DFT results

With DFT-r2SCAN, we obtain for NaF (space group P6_3/mmc, hexagonal) an average volume per atom of 14.6 Å3/atom. Experiment gives NaF (Fm-3m) a volume of 12.44 Å³/atom (303 K, diffraction).
Calculations on YScIn2N4 (space group Pmm2) (-2% uniaxial strain along [001]) with MS1 yield an average volume per atom of 12.8 Å3/atom.
Calculations on TaNbCo3Cu (space group R3m, rhombohedral) (+1.5% isotropic strain within the (0001) plane) with PET-OMat-S (machine-learned potential) yield an average volume per atom of 13.2 Å3/atom.
With r2SCAN+D3(BJ), we obtain for TiNBr (space group R-3m, rhombohedral) an average volume per atom of 16.1 Å3/atom. Experiment gives TiNBr (Pmmn) a volume of 18.26 Å³/atom (diffraction).